At the r2SCAN+rVV10 level, the (100) surface of In5SnBi3 in P-43m shows a γ$_{surf}$ of 0.5 J m-2.

At the r2SCAN+U level, SrMnGeO5 in P-3m1 shows a volumetric mass density of 4.32 g/cc and a decomposition energy (negative if stable) of 228 meV/atom.

According to r2SCAN+DMFT at 600 K with a fixed double counting, LiFeGa$_2$ in Fm-3m (double counting: fixed, bands: r2scan, kelvin: 600) has a magnetic-ion character at the poorer band edge in DMFT, set to 0 if gapless or if a wide band determines the gap of 0.00 %.

According to DFT-r2SCAN, PrCo2As2 in I4/mmm has a volumetric mass density of 8.08 g/cc, a decomposition energy (negative if stable) of 65 meV/atom and a density of states at the Fermi energy of 0.42 per eV per atom.

At the DFT-r2SCAN level, ScAlSiO$_5$ in P2$_1$/c shows a volumetric mass density of 2.95 g/cc, a decomposition energy (negative if stable) of 73 meV/atom and a cohesive energy per atom of 6.64 eV per atom.

At the r2SCAN+rVV10 level, ordered Sb$_2$Se$_{2.5}$S$_{0.5}$ in P-3m1 shows a cell volume per atom of 27 Å3/atom.

At the DFT-r2SCAN level, MgZnBeO3 in Cmc21 shows a magnetization M of 0.0 μB per atom.

According to DFT-r2SCAN, YMoAlC in C2/m has a volumetric mass density of 5.73 g/cc, a decomposition energy (negative if stable) of 107 meV/atom, a cohesive energy per atom of 5.60 eV per atom and a density of states at the Fermi energy of 0.39 per eV per atom.

According to DFT-HSE06, BaPdO2 in Cmcm has a calculated E$_g$^dir of 2.47 eV.

According to r2SCANh, MgGa$_2$Te$_4$ in I-4 has a cell volume per atom of 33 Å3/atom.

According to DFT-r2SCAN, TiCr$_2$Al in Fm-3m has a formation energy of -0.1 eV per atom.

At the DFT-r2SCAN level, AlPO4 in P42/mmc shows a formation energy of -2.5 eV per atom. Experiment gives AlPO4 (P3221) a formation enthalpy of -1734 kJ/mol (298.15 K, HF solution calorimetry of Juza et al.).

At the DFT-r2SCAN level, ScTi$_2$Mn in Cmcm shows a site magnetic moment (max.) of 3.85 μ_B, a saturation magnetisation μ_0M_s of 0.18 T, a magnitude of the spin polarization at the Fermi level of 1 % and a ferromagnetic stabilization energy relative to the lowest competing magnetic order of 48 meV per magnetic atom.

According to DD-RSH-CAM with spin-orbit coupling, MgGeO$_3$ in R3c has an offset of the lowest direct gap above the band gap calculated with DD-RSH-CAM of 0.04 eV.

According to DFT-r2SCAN, SrSc$_2$TiS$_6$ in P2$_1$/c has a cell volume per atom of 21 Å3/atom.

According to DFT-r2SCAN, Co$_3$NiAlSi$_3$ (102) in P2$_1$ (nonmagnetic calculation) has a γ$_{surf}$ of 2.2 J m-2.

At the DFT-PBEsol level, the (010) surface of Co5AlSi2 in Immm shows a workfunction of 5.0 eV.

At the PBEsol+DMFT at 600 K with a fixed double counting, paramagnetic level, CrFe$_2$P$_3$ in P2$_1$/c (double counting: fixed, bands: pbesol, kelvin: 600) shows a DMFT spectral gap in the paramagnetic state of 0.0 eV, a largest persistent on-site moment along one axis in the paramagnetic DMFT solution of 1.30 μ_B and a largest DMFT instantaneous local moment m$_{inst}$ along the spin quantisation axis of 2.24 μ_B.

At the r2SCAN+U level, Cu5Sc6VO13 in Pmm2 shows a formation energy of -2.8 eV per atom.

According to DFT-r2SCAN, GaNb$_3$N$_6$ in Amm2 has a calculated band gap of 1.2 eV.

At the DFT-r2SCAN level, TiH in Fm-3m shows a ΔE (zinc blende − this structure) of 15 meV/atom.

According to DFT-r2SCAN, Zr$_2$TiN$_4$ in P2$_1$/m has a cell volume per atom of 11 Å3/atom.

According to r2SCAN+rVV10, Ag3Ga2P3 in P-4m2 has a magnetization M of 0.0 μB per atom.

According to LDA+U, by the generalised Bloch theorem, MnFeF$_5$ in C2/c has a spin-spiral energy gain over the lowest collinear state from the generalized Bloch theorem of 2.6 meV per magnetic atom and a spin-spiral period from the generalized Bloch theorem of 12 Å.